formula; symmetry; case; theory; atomic volume [Å^3/atom]; experiment
Mn2Pt3Ni5; P4/mmm; -; MACE-MPA-0 (machine-learned potential); 13.0; -
Ba4Bi2Se; I4/mmm; -; mBEEF; 47.7; -
Pt4RhCu5; C2/m; -; SevenNet-l3i5 (machine-learned potential); 13.7; -
ScCrO4; I41/amd; initially I41/amd; DFT (PBEsol); 11.5; -
hexagonal ZrO; P-62m; -; DFT (r2SCAN); 12.9; ZrO (Fm-3m): volume = 12.33 Å³/atom (diffraction)
Cu2ZnCdGa2S6; P1; -1.2% biaxial strain in the (001) plane; r²SCAN+D3(BJ); 19.2; -
Ag3AuHg2O8; P-1; uniaxial strain ε = +2% along [100]; DFT (r2SCAN); 13.1; -
MgLa2VO6; R-3; -; PET-OMat-S (machine-learned potential); 12.3; -
RbNaZnS2; C2/c; -; hybrid DFT (HSE06); 25.8; -
C10H18; P21/c; -; rVV10; 7.2; volume = 7.68 Å³/atom (100 K, diffraction)
Ca3ScNSb2; Immm; -; MACE-MPA-0 (machine-learned potential); 24.5; -
MgAg3; Pmmn; -; PET-MAD-S 1.6 (machine-learned potential); 17.6; MgAg3 (Pm-3m): volume = 17.34 Å³/atom (diffraction)
CoAg2Cu; P4/mmm; -; EAM (force field); 14.6; -
SrCu2SbF8; P-1; -; DFT (r2SCAN); 14.0; -
TaAg2Cu; P4/mmm; -; mBEEF; 15.6; -
H-type La2Si2O7; P-1; -; MACE-MPA-0 (machine-learned potential); 13.6; volume = 13.17 Å³/atom (diffraction)